Computed values

Within revPBE, hexagonal Hf2N2S (11-20) in P63/mmc, no. 194 (film thickness 5.3 Å) is found to have an EA of 4.5 eV. A freestanding sheet of hexagonal BP in P63/mmc, no. 194 (1 ML) was studied in MS2, where its EA equals 4.0 eV. Within rev-vdW-DF2, a (110) film of PbSe (about 13 Å thick) is found to have an EA of 4.1 eV. The (11-20) surface of Cu2GaAlO4 in P-3m1 (7.4 Å film) was studied in HSE06, where its EA equals 3.4 eV. Within LDA, rhombohedral Al2O3 (11-20) in R3m, no. 160 (film thickness 6.0 Å) is found to have an EA of 3.1 eV. Experimentally, Al2O3 (amorphous) has an electron affinity of 3 eV. The (11-20) surface of HfSiC2 in R3m (4.9 Å film) was studied in PBEsol, where its EA equals 3.7 eV. trigonal YCuTe2 (11-20) in P3m1, no. 156 (film thickness 6.4 Å) was studied in LDA, where its EA equals 4.1 eV. Within r²SCAN+D3(BJ)-ATM, the (11-20) surface of Ga5PAs4 in R3m (6.0 Å film) is found to have an EA of 4.7 eV. A sheet of HfSSe in R3m (1 layer) was studied in PBE+D3(BJ) (remark: doubtful), where its EA equals 5.6 eV. Within LDA, orthorhombic InGaAlSb3 (010) in Imm2, no. 44 (film thickness 8.9 Å) is found to have an EA of 4.1 eV. tetragonal ordered Ge0.5Si0.5O2 (110) in I41md, no. 109 (film thickness 8.6 Å) was studied in PBE, where its EA equals 5.4 eV. orthorhombic ordered In0.5Ga0.5As0.5Sb0.5 (100) in Pmm2, no. 25 (film thickness 15.3 Å) was studied in LDA, where its EA equals 4.5 eV. A freestanding sheet of TiPt2S2Se4 was studied in rSCAN (remark: doubtful), where its EA equals 5.1 eV. trigonal GaAl2P3 (11-20) in P3m1, no. 156 (film thickness 3.9 Å) was studied in PBE, where its EA equals 3.8 eV. orthorhombic CaCl2 (010) in Pnnm, no. 58 (film thickness 9.7 Å) was studied in r2SCAN, where its EA equals 2.2 eV. Within r2SCAN, a (111)-oriented surface of cubic diamond (C) (slab thickness 8.2 Å, H-passivated) is found to have an EA of 0.4 eV. A freestanding sheet of monoclinic TiSnSe4 in P21/m, no. 11 (1 ML) was studied in LDA, where its EA equals 5.6 eV. Within PBE+D3(BJ), a freestanding sheet of δ-GaSe (1 ML) is found to have an EA of 3.8 eV. When GaSe (phase not stated) is measured, the electron affinity is 3.35 eV. Within PBEsol, the (11-20) surface of CdHgTe2 in P3m1 (4.6 Å film) is found to have an EA of 3.4 eV. A freestanding sheet of NaAgBi2Cl8 was studied in PBEsol+D3(BJ), where its EA equals 4.7 eV. Within rev-vdW-DF2, the (010) surface of Ge5C3 in Cm (5.0 Å film) is found to have an EA of 4.2 eV. A freestanding sheet of 2H-MoTe2 (2 monolayers) was studied in rev-vdW-DF2, where its EA equals 4.1 eV. When MoTe2 (P63/mmc) is measured, the electron affinity is 4.14 eV (film, 5.6 nm, UPS valence edge combined with the Tauc gap). The (111) surface of vacancy-ordered double perovskite Cs2SnCl6 in Fm-3m (6.2 Å film) was studied in PBE, where its EA equals 3.9 eV. trigonal MgZn2Te3 (11-20) in P3m1, no. 156 (film thickness 6.5 Å) was studied in PBEsol, where its EA equals 3.7 eV.